DFT results

According to DFT (PBEsol), AsNa3 (space group P63/mmc) (lattice fixed to that of Na3Sb) has a bulk modulus K of 12 GPa. Experimentally, unstrained AsNa3 (α, P63/mmc) has a bulk modulus of 24.5 GPa.

According to PET-MAD-S 1.6 (machine-learned potential), wurtzite ZnTe (space group P63mc) has a bulk modulus K of 47 GPa. As measured, ZnTe (F-43m) has a bulk modulus of 51 GPa.

According to PET-OMat-S (machine-learned potential), N2RuW (space group Cc) has a bulk modulus K of 217 GPa.

According to GFN1-xTB (tight binding), ordered In0.4Al0.6P (space group Imm2) has a bulk modulus K of 70 GPa.

At the DFT (r2SCAN) level, ordered Al0.5In0.5 (space group R-3m) shows a bulk modulus K of 52 GPa.

At the DFT (PBE) level, BiO6Sn2Ta (space group R-3) shows a bulk modulus K of 73 GPa.

According to MACE-MPA-0 (machine-learned potential), Ba2ZrGeO6 (space group Amm2) (on the lattice of Pb2ZrGeO6) has a bulk modulus K of 90 GPa.

At the DFT (PBEsol) level, As2F12KRb (space group P-1) shows a bulk modulus K of 12 GPa.

According to PBE+D3(BJ), BiScSeTe2 (space group R3m) has a bulk modulus K of 41 GPa.

At the SevenNet-l3i5 (machine-learned potential) level, zinc-blende Si0.5Ge0.5 shows a bulk modulus K of 79 GPa.

At the MACE-MPA-0 (machine-learned potential) level, HfSi2O6 (space group C2/c) shows a bulk modulus K of 95 GPa.

According to DFT (PBEsol), AlN (space group Fm-3m) (on the lattice of TiN) has a bulk modulus K of 161 GPa. In the lab, unstrained AlN (rocksalt, Fm-3m) shows a bulk modulus of 221 GPa.

At the rigid-ion Morse (force field) level, Ba2O9SrTi3 (space group Cmmm) shows a bulk modulus K of 164 GPa.

According to PET-OMat-S (machine-learned potential), Mo3Ru3Ge2Si (space group P-6) has a bulk modulus K of 225 GPa.

At the PBE+D3(BJ) level, BiSbSe2Te (space group R3m) shows a bulk modulus K of 40 GPa. In experiments on BiSbSe2Te (alloy, R-3m), the bulk modulus is 46.5 GPa (high-pressure X-ray diffraction).

According to DFT (PBEsol), rock-salt MgS (space group Fm-3m) has a bulk modulus K of 78 GPa. As measured, MgS (Fm-3m) has a bulk modulus of 78.9 GPa.

At the DFT (r2SCAN) level, Al5AsNP3 (space group Imm2) shows a bulk modulus K of 99 GPa.

At the DFT (LDA) level, rock-salt CdS (space group Fm-3m) shows a bulk modulus K of 93 GPa. Experiment gives CdS (P63mc) a bulk modulus of 62 GPa.

At the DFT (PBEsol) level, rock-salt TlBr (space group Fm-3m) shows a bulk modulus K of 21 GPa. In experiments on TlBr (CsCl type, Pm-3m), the bulk modulus is 22.43 GPa (single crystal, 300 K, adiabatic, ultrasonic pulse).

At the SevenNet-0 (machine-learned potential) level, C7Hf6Ta (space group R-3m) shows a bulk modulus K of 261 GPa.

At the DFT (PBE) level, AgNaSe (space group P4/nmm) shows a bulk modulus K of 36 GPa.

At the PET-OMat-S (machine-learned potential) level, Bi2Ni2SrTi (space group R3m) shows a bulk modulus K of 61 GPa.

At the DFT (PBE) level, bcc Fe shows a bulk modulus K of 191 GPa. Experiment gives it a bulk modulus of 170 GPa (isothermal).

According to DFT (PBE), BaCd4MgSb4 (space group P2/m) has a bulk modulus K of 37 GPa.